Calculated properties

Task: estimate the r2SCAN meta-GGA result for a (201̄)-oriented surface of monoclinic TaBiBa₂O₆.
Answer: surface energy 0.71 J/m²

Task: estimate the r2SCAN+rVV10 result for PdSbO₄ (Cmmm).
Answer: largest atomic moment 0.48 μB, magnetisation 0.00 T, size of the spin polarisation at Fermi level 0.00 % and lead of parallel spins over the best other order -18 meV per magnetic atom

Task: estimate the r2SCAN meta-GGA result for a (100)-oriented surface of Co₅O₈ (F4̄3m).
Answer: surface energy 0.93 J/m²

Q: What does r2SCAN meta-GGA give for Pd4Zn3Al (I4/mmm)?
A: The density is 9.62 g/cm³, the energy above competing phases is 12 meV/atom, the cohesive energy is 3.71 eV/atom and the states at Fermi level is 0.38 per eV per atom.

Q: What does r2SCAN meta-GGA give for a (101)-oriented surface of NiFeSi (Pnma)?
A: The surface energy is 2.06 J/m².

Q: What does r2SCAN meta-GGA give for Ca3Ga5 (Cmcm)?
A: The bulk modulus is 53 GPa.

Q: What does r2SCAN+U give for Na₂LiCuCO₇P (P2₁/m)?
A: The bulk modulus is 71 GPa.

Q: What does HSE06 hybrid DFT give for AlY₃O₆ (Cmc2₁)?
A: The calculated least direct gap is 6.22 eV.

Task: estimate the CCSD(T) on pairs of molecules (with Hartree-Fock, MP2 and D4 for the rest) result for H5IO6 (P21/c).
Answer: lattice energy by CCSD(T) 176 kJ/mol

Q: What does r2SCAN meta-GGA give for Zn₇Mo (Fm3̄m)?
A: The mean linear thermal expansion at 300 K in the full quasi-harmonic approximation by r2SCAN is 17.3 10⁻⁶/K and the share of the positive part of the expansion at 300 K that modes with a negative Grüneisen parameter cancel, by r2SCAN is 0.00 %.

Task: estimate the r2SCAN+U result for V₂TiO₄ (P1̄).
Answer: density 4.75 g/cm³ and energy above competing phases 51 meV/atom

Task: estimate the r2SCAN meta-GGA result for Co₃Fe₂Th (Cmmm).
Answer: largest atomic moment 2.75 μB, magnetisation 1.18 T, size of the spin polarisation at Fermi level 62 % and lead of parallel spins over the best other order 62 meV per magnetic atom

Task: estimate the r2SCAN meta-GGA result for tetragonal Fe2B (I4/mcm).
Answer: largest atomic moment 2.46 μB, magnetisation 1.97 T, size of the spin polarisation at Fermi level 58 % and lead of parallel spins over the best other order 164 meV per magnetic atom
As measured, it has an ordered moment of 1.9 μB (tetragonal CuAl2-type, for Fe) and a saturation magnetisation of 1.596 T (tetragonal, 293 K).

Q: What does r2SCAN with spin-orbit coupling give for Bi₄Ba₈O₁₇ (Cm)?
A: The share of Rashba's pattern in the conduction edge's spins in r2SCAN is 47 %, the share of the conduction edge's spins on one axis in r2SCAN is 60 %, the overall share of the conduction edge's spins on one axis in r2SCAN is 60 % and the valley splitting of the valence edge in r2SCAN is 0.000 meV.

Task: estimate the r2SCAN meta-GGA result for a (105)-oriented surface of Al₂Au₇Mg (I4/mmm).
Answer: work function 4.50 eV

Q: What does r2SCAN meta-GGA give for the (111) surface of Fe2NiB (Pnma)?
A: The surface energy is 2.43 J/m².

Q: What does r2SCAN meta-GGA give for the (110) surface of Ag2HgSnSeS3 (Cm)?
A: The surface energy is 0.30 J/m².

Q: What does r2SCAN+rVV10 give for MnNb3S6 (P6322)?
A: The density is 4.82 g/cm³, the energy above competing phases is -16 meV/atom, the cohesive energy is 5.56 eV/atom and the states at Fermi level is 0.34 per eV per atom.
Experiment gives MnNb3S6 (P6322) a density of 4.78 g/cm³ (X-ray).

Task: estimate the r2SCAN meta-GGA result for Ga₃Co₈Mn₄Ge (R3̄m).
Answer: volume 11.4 Å³ per atom

Task: estimate the r2SCAN meta-GGA result for a (110)-oriented surface of ordered AlSb₀.₈₇₅P₀.₁₂₅ (F4̄3m).
Answer: surface energy 0.64 J/m²

Q: What does r2SCAN meta-GGA give for TaB (Cmcm)?
A: The density is 14.18 g/cm³, the energy above competing phases is -69 meV/atom, the cohesive energy is 7.96 eV/atom and the states at Fermi level is 0.20 per eV per atom.
Measurements on it find a density of 14 g/cm³ (CrB type, pycnometer).

Q: What does r2SCAN meta-GGA give for CsK2Ag3As2 (R-3m)?
A: The density is 4.90 g/cm³, the energy above competing phases is -20 meV/atom and the cohesive energy is 2.56 eV/atom.

Task: estimate the r2SCAN meta-GGA result for MgCsH₃ (R3̄m).
Answer: volume 16.6 Å³ per atom

Task: estimate the SCAN result for Hf₂Ba₃O₇ (I4/mmm).
Answer: volume 15.7 Å³ per atom